{"compound": "1T-HfSe2", "space_group": "P-3m1", "system": "ultrathin sheet, 2-layer-thick film", "method": "PBE+D3(BJ)", "cleavage energy [J/m²]": 0.45}
{"compound": "MgB2SnO6", "space_group": "R-3", "system": "Si substituting for B, 25% Si", "method": "DFT (r2SCAN)", "remark": "doubtful", "net spin moment of the cell [μB]": 0.438, "largest spin moment on one atom [μB]": 0.178}
{"compound": "IrCo2", "space_group": "C2/c", "system": "(001) surface plane, d_slab = 10.4 Å", "method": "PET-OMat-S (machine-learned potential)", "surface energy [J/m²]": 2.10}
{"compound": "Na3BaSr2P3", "space_group": "Amm2", "method": "PBE0@PBE", "computed band gap [eV]": 2.70}
{"compound": "Ba2Li2CS", "space_group": "P-6m2", "system": "neutral vacant S site (VS), 24 atoms/cell", "method": "DFT (r2SCAN)", "mean outward shift of the defect site's first shell of neighbours [Å]": -0.118, "largest shift of a host atom [Å]": 0.118}
{"compound": "ordered WS0.5Se1.5", "space_group": "P3m1", "system": "neutral W on the Se site (WSe) (site 1 of 3), 24 atoms/cell", "method": "r2SCAN+rVV10", "computed widest gap near the Fermi level [eV]": 0.226, "computed gap between filled and empty levels [eV]": 0.000}
{"compound": "LaAlH6", "space_group": "R-3m", "system": "(11-20) surface plane, d_slab = 6.4 Å", "method": "DFT (r2SCAN)", "ionization potential [eV]": 5.63}
{"compound": "Al2NP", "space_group": "P3m1", "system": "neutral vacant Al site (VAl) (4-fold site), 36 atoms/cell", "method": "DFT-LDA", "remark": "doubtful: the moment doesn't fit the electron count, so bands are partly filled on this k-mesh", "computed gap between filled and empty levels [eV]": 0.000}
{"compound": "HfZrN2Cl2", "space_group": "C2/m", "system": "sheet, 1 layer", "method": "PBE+D3(BJ)", "cleavage energy [J/m²]": 0.28}
{"compound": "Al3GaN4", "space_group": "Pm-3m", "system": "neutral O interstitial, 32-atom cell", "expt.": "Al0.75Ga0.25N (alloy, wurtzite, P63mc): band gap = 5.25 eV (film, 300 K, deep-UV photoluminescence)", "method": "revPBE", "computed widest gap near the Fermi level [eV]": 2.078, "computed gap between filled and empty levels [eV]": 2.078}
{"compound": "Bi2Te3", "space_group": "R-3m", "system": "ultrathin sheet, 2-layer-thick film", "expt.": "Bi2Te3 (R-3m): ionisation energy = 5.3 eV (photoemission threshold)", "method": "rev-vdW-DF2", "ionization potential [eV]": 5.24}
{"compound": "ordered CdS0.5Se0.5", "space_group": "Pmn21", "system": "(100) surface plane, d_slab = 4.2 Å", "method": "HSE06@PBE", "electron affinity [eV]": 3.63}
{"compound": "Co2ZrSi2", "space_group": "I4/mmm", "system": "neutral vacant Co site (VCo), 25-atom supercell, referenced to the pure elements", "method": "DFT (PBEsol)", "formation energy [eV]": 1.59}
{"compound": "Al2TaNbO8", "space_group": "Cm", "method": "DFT (r2SCAN)", "mean electron effective mass [electron masses]": 2.79}
{"compound": "Fe", "space_group": "Fm-3m", "system": "(001) surface plane, d_slab = 18.7 Å", "expt.": "Fe (Im-3m): work function = 4.4 eV ((001) face, approximate value)", "method": "DFT (PBEsol)", "remark": "doubtful", "work function [eV]": 5.05}
{"compound": "CoFe", "space_group": "P21/m", "expt.": "CoFe (wairauite, Pm-3m): density = 8.2 g/cm³", "method": "DFT (PBEsol)", "lattice constant a [Å]": 2.436, "lattice constant b [Å]": 3.960, "lattice constant c [Å]": 4.649, "density [g/cm³]": 8.644, "mean distance to the nearest neighbour [Å]": 2.403, "β of the conventional cell [°]": 100.5}